Simulation summary

ScInZnSe3 in P21/m, (010) surface, 7.7 Å film by HSE06 hybrid DFT => theoretical E_gap 2.01 eV
Cs3Au2Br(110) surface in P4/mmm, 11.9 Å thick by HSE06 hybrid DFT => theoretical E_gap 2.38 eV
Ti2SnN(11-20) surface in P6_3/mmc, 6.3 Å thick by DFT-LDA => theoretical E_gap 0.00 eV
PtCu4, (001) film, about 7 Å thick, with Co for the outermost Cu by PBEsol+DMFT => theoretical E_gap 0.00 eV
In2SiS3 in P-1 by HSE06 hybrid DFT => theoretical E_gap 2.03 eV
WIr2Ga, thin (110)-oriented layer, approx. thickness 10 Å, Al instead of the outermost Ga by HSE06 hybrid DFT => theoretical E_gap 0.00 eV
triclinic IrTe2 in P-1 by HSE06 hybrid DFT => theoretical E_gap 0.00 eV; vs observed: IrTe2 (C2/m): band gap = 0 eV (a metal, no gap)
AuAg4(10-11) surface in R-3m, 9.9 Å thick by DFT (PBEsol) => theoretical E_gap 0.00 eV
YIr2O6(11-20) surface in P-31m, 7.8 Å thick by DFT-LDA (remark: not the ground state; doubtful: the cells may differ in a second way, such as a distortion that only some of them made, so their differences needn't come from the stated change) => theoretical E_gap 0.00 eV
CSi3 in Cmme by MGGAC => theoretical E_gap 0.00 eV
MnCu2Al Heusler alloy(110) surface in Fm-3m, 4.1 Å thick by DFT-LDA => theoretical E_gap 0.00 eV; vs observed: bulk MnCu2Al (Heusler, Fm-3m): band gap = 0 eV (metallic, no gap)
Ir2Co3NiAl2 in Pmmm by SOGGA => theoretical E_gap 0.00 eV
LiLuTe2(11-20) surface in P-3m1, 4.2 Å thick by TASK => theoretical E_gap 2.95 eV
W2Co3Ni3(10-10) surface in R32, 7.7 Å thick by DFT (PBEsol) => theoretical E_gap 0.00 eV
ordered Ba0.25Sr0.75S(110) surface in P4/mmm, 6.1 Å thick by r2SCAN+D3(BJ) => theoretical E_gap 2.92 eV
BaPdS6 in P-1 by PBE0-1/3 => theoretical E_gap 3.15 eV
CoPt2Ni2Si4 in P3m1 by BEEF-vdW => theoretical E_gap 0.00 eV
CaCu9Cd2(100) surface in P4/mbm, 12.4 Å thick by HSE06 hybrid DFT => theoretical E_gap 0.00 eV
Pd5Sn(100) surface in C2/m, 12.4 Å thick by HSEsol => theoretical E_gap 0.00 eV
hcp Al(10-11) surface in P6_3/mmc, 6.5 Å thick by rev-vdW-DF2 => theoretical E_gap 0.00 eV; vs observed: bulk Al (Fm-3m): band gap = 0 eV (a metal, no gap)
MgIn2(10-10) surface in P-62m, 9.7 Å thick by DFT-LDA => theoretical E_gap 0.00 eV
BaAlSnH(11-20) surface in P3m1, 11.4 Å thick by DFT-LDA => theoretical E_gap 0.35 eV
Ta2VW3(110) surface in P4/mmm, 4.5 Å thick by HSE06 hybrid DFT => theoretical E_gap 0.00 eV
W6Fe7 mu phase by r2SCAN meta-GGA => theoretical E_gap 0.00 eV